Computed values

* B2 AlRu: PBE volume 13.6 Å³/atom; vs observed: volume 13.39 Å³/atom (diffraction)
* B20 CoSi (P213): SevenNet-0 (machine-learned potential) volume 10.9 Å³/atom
* Ag (Fm-3m): r2SCAN density 10.34 g/cm³, mean distance to the nearest neighbour 2.904 Å, lattice constant a 4.107 Å, mean distance from the Ag site to its 12 nearest neighbours 2.904 Å; vs observed: density 10.492 g/cm³ (polycrystal, 293 K, vacuum-distilled), a = 4.06 Å (fcc)
* Al3Ga2P5 (R3m): r2SCAN volume 20.4 Å³/atom
* BaFeO3 (Pm-3m), no spin: WC (remark: doubtful) density of states within about 0.4 eV of the Fermi level 1.181 states/eV per atom
* In2B2N3As (Cm), at 7.5 GPa: PBE longest distance from As to its first shell of neighbours 2.122 Å, change in volume -5.557 %
* Sn2GaTaO6 (P4/mmm): HSE06@PBE calculated band gap 2.59 eV
* Li3CsS2 (P-3m1), -1% biaxial strain in the (0001) plane: r2SCAN lattice constant a 5.880 Å, density 1.883 g/cm³, mean distance to the nearest neighbour 2.490 Å, shortest distance from S to its first shell of neighbours 2.222 Å, longest distance from S to its first shell of neighbours 2.222 Å
* PtRu (P4/mmm), -1.6% biaxial strain in the (001) plane: rSCAN density of states within about 0.2 eV of the Fermi level 1.288 states/eV per atom, mean Fermi velocity 5.048 10⁵ m/s
* CoRuSi4 (R-3m), at 4.5 GPa: MACE-MPA-0 (machine-learned potential) volume 13.7 Å³/atom
* Sn3NbSe8 (P-6m2): PBE+D3(BJ) lattice constant a 3.713 Å, lattice constant c 23.49 Å, density 6.399 g/cm³, mean distance to the nearest neighbour 2.737 Å, shortest distance from Se to its first shell of neighbours 2.653 Å, longest distance from Se to its first shell of neighbours 2.783 Å
* AlGaInN3 (P3m1), +1.5% biaxial strain in the (11-20) plane: SCAN energy relative to the unstrained cell 6.294 meV/atom, mean in-plane stress, positive in tension 6.852 GPa
* HgZnCl4, sheet: HSE06@PBE electron affinity 4.61 eV
* ScNi4As2 (P42/mnm): PBE largest spin moment on one atom 0.000 μB
* NbF5 (I4/m), on the lattice of BiF5: PBE+D3(BJ) mean distance to the nearest neighbour 1.918 Å, mean distance from the Nb site to its 6 nearest neighbours 1.968 Å
* CoCrS2I2, sheet: optB88-vdW formation energy -0.62 eV/atom
* zinc-blende SiGe: WC calculated smallest direct gap 1.549 eV
* VScC2 (R-3m): PBE formation energy -0.50 eV/atom
* Mn2SrSb2 (P-3m1): r2SCAN (remark: not the ground state) net magnetic moment 1.74 μB/atom
* LiLa (Pm-3m): vdW-DF-C09 calculated band gap 0.00 eV
* CoRhFe2 (Cmmm), +1.5% biaxial strain in the (100) plane: MACE-MPA-0 (machine-learned potential) volume 12.8 Å³/atom
* Al2LuScO6 (P-3m1): PBE calculated band gap 3.76 eV
* TiAl2SrO6 (R32), at 2.5 GPa: rSCAN calculated band gap 2.18 eV
* CuGaSTe (R3m), +1% uniaxial strain along [0001]: PET-MAD-S 1.6 (machine-learned potential) volume 23.0 Å³/atom